Simulation summary

Within LDA, GeSe (germanium selenide) (Cmcm) is found to have a DOS within ~0.2 eV of E_F of 0.125 states/eV per atom. Within SevenNet-0 (machine-learned potential), Mn₂PtGe (P4/mmm) (-3.6% uniaxial strain along [100], other dimensions held) is found to have a lowest optical-branch frequency at the BZ center (negative for an imaginary mode) of -70.44 cm⁻¹. Within rSCAN, HfZr₃N (Pm3̄m) is found to have a ΔH_f of -0.81 eV/atom. Ti₂Si₃C₅ (P3m1) was studied in WC, where its calculated minimum direct band gap equals 1.209 eV. ordered Mg₀.₅Hg₀.₅O (R3̄m) was studied in DD-r2SCANH, where its calculated minimum direct band gap equals 4.284 eV. As measured, ZnO (P63mc) has a band gap of 3.34 eV. ZnO (zinc oxide) was studied in HSE06, where its calculated energy gap equals 2.51 eV. ScGe₂SbSe₄S (Cm) was studied in HSE06, where its mean nearest-neighbour (NN) distance of selenium for a coordination number of 4 equals 2.773 Å and its mean nearest-neighbour (NN) distance of sulfur for a coordination number of 4 equals 2.656 Å. Sc₂HfZnN (P4/mmm) (on the lattice of Sc2TiZnN) was studied in HSE06, where its calculated energy gap equals 0.00 eV. Within WC, SbInS₃ (R3c) is found to have a cell volume per atom of 24.4 A^3/atom. Within PBEsol, PdP₂O₆ (Pmna) (+3% uniaxial strain along [100], other dimensions held) (remark: without LO-TO splitting) is found to have a highest phonon wavenumber at q = 0 (without LO–TO splitting) of 1159 cm⁻¹. In experiments on unstrained CoPd3 (alloy, Fm-3m), the saturation moment per atom is 0.85 μB (magnetic induction). Within LDA, CoPd₃ (P4/mmm) (-1% biaxial strain in the (001) plane) is found to have a magnetic moment per atom of 0.67 μ_B/atom. Experiment gives SrZnO2 (Pnma) at ambient pressure a volume of 13.90 Å³/atom (diffraction). Within PET-MAD-S 1.6+D3(BJ) (machine-learned potential), SrZnO₂ (strontium zinc oxide) (Pnma) (at 4 GPa) is found to have a cell volume per atom of 13.0 A^3/atom. Within r²SCAN, Fr₂MoOI₅ (I4mm) (-4.5% uniaxial strain along [110]) (remark: not the ground state) is found to have a magnetic moment per atom of 0.11 μ_B/atom. V₃Mo₅ (P4/mmm) (at 16 GPa) was studied in PBEsol (remark: doubtful: the average over energy may be far from the value at the Fermi level itself, and can even change the other way), where its DOS within ~0.2 eV of E_F equals 0.530 states/eV per atom. Within r2SCAN+rVV10, SnI2 (R-3m) is found to have a lowest optical-branch frequency at the BZ center (negative for an imaginary mode) of 59.48 cm⁻¹, an average lattice thermal conductivity at 300 K of 0.731 W m⁻¹ K⁻¹, a κ_L (⊥ c, 300 K) of 0.899 W m⁻¹ K⁻¹, a c-axis component of the lattice thermal conductivity tensor at 300 K of 0.394 W m⁻¹ K⁻¹ and an isotropic average of the lattice thermal conductivity tensor at 300 K in the absence of isotopic disorder of 0.732 W m⁻¹ K⁻¹. Within PET-MAD-S 1.6 (machine-learned potential), RbNaCdF6 (P312) (remark: without LO-TO splitting) is found to have a highest phonon wavenumber at q = 0 (without LO–TO splitting) of 456 cm⁻¹.